| Compound | Space group | System | Theory | Volume [Å3/atom] | expt. |
|---|---|---|---|---|---|
| In₃BAs₄ | R3m | - | PBEsol | 24.5 | - |
| YAlPb | Cmcm | - | PBEsol | 24.1 | - |
| intermetallic TiTaRu₂ | P4/mmm | (001) biaxial strain, ε = +0.5% | r2SCAN | 15.1 | - |
| Pb₈SSe₄Te₃ | P3m1 | - | PBE | 39.6 | - |
| InGaSSe | P6̄m2 | (0001) biaxial strain, ε = +1% | PET-MAD-S 1.6+D3(BJ) (machine-learned potential) | 25.4 | - |
| AlB₃As₄ | P6̄m2 | - | PET-OMat-S+D3(BJ) (machine-learned potential) | 20.6 | - |
| C | Fd-3m | - | PBE | 5.7 | volume 5.67 Å³/atom (313 K, diffraction) |
| rutile nickel difluoride | - | - | LDA | 10.4 | volume 11.11 Å³/atom (diffraction) |